First-principles data

- NaCl-type yttrium antimonide: vdW-DF-cx C33 166 GPa, C44 23.3 GPa, C66 23.3 GPa
- terbium nitride (Fm3̄m): r2SCAN+D4 C33 360 GPa, C44 126 GPa, C66 126 GPa
- zircon-type cerium vanadate: HSE06+D3 C33 317 GPa, C44 40.5 GPa, C66 7.4 GPa
- marcasite-type iron diselenide: revPBE C33 221 GPa, C44 67.9 GPa, C66 106 GPa
- zinc-blende CuCl (F-43m): revPBE+D3 C33 61.0 GPa, C44 8.5 GPa, C66 8.5 GPa [experiment: C44 = 14.5 GPa (cubic)]
- β-iron monoboride (Pnma): rVV10 C33 506 GPa, C44 204 GPa, C66 196 GPa
- RhSb3 (Im-3): revPBE+D3 C33 197 GPa, C44 48.0 GPa, C66 48.0 GPa
- fluorite-type AuGa₂: r2SCANh C33 104 GPa, C44 28.0 GPa, C66 28.0 GPa
- β-nickel monoaluminide: HSE06+D3 C33 264 GPa, C44 140 GPa, C66 140 GPa [experiment: C44 = 116.8 GPa (single crystal)]
- Bi12TiO20 (I23): r2SCAN+rVV10 C33 139 GPa, C44 27.1 GPa, C66 27.1 GPa [experiment: C44 = 25 GPa (295 K, piezoelectric resonance)]
- YBCO (Ba2YCu3O7): rev-vdW-DF2 C33 163 GPa, C44 53.2 GPa, C66 86.9 GPa
- chalcopyrite ZnSiP2 (I-42d): BLYP C33 122 GPa, C44 67.6 GPa, C66 64.7 GPa
- cubic barium stannate: vdW-DF2 C33 218 GPa, C44 85.6 GPa, C66 85.6 GPa
- boron suboxide (R3̄m): HSE C33 488 GPa, C44 190 GPa, C66 247 GPa
- LiI (Fm-3m): BLYP C33 22.1 GPa, C44 13.4 GPa, C66 13.4 GPa [experiment: C44 = 14 GPa (rocksalt, 298 K, room-temperature data)]
- barium manganese fluoride (Cmc2₁): vdW-DF-cx C33 62.1 GPa, C44 18.7 GPa, C66 22.3 GPa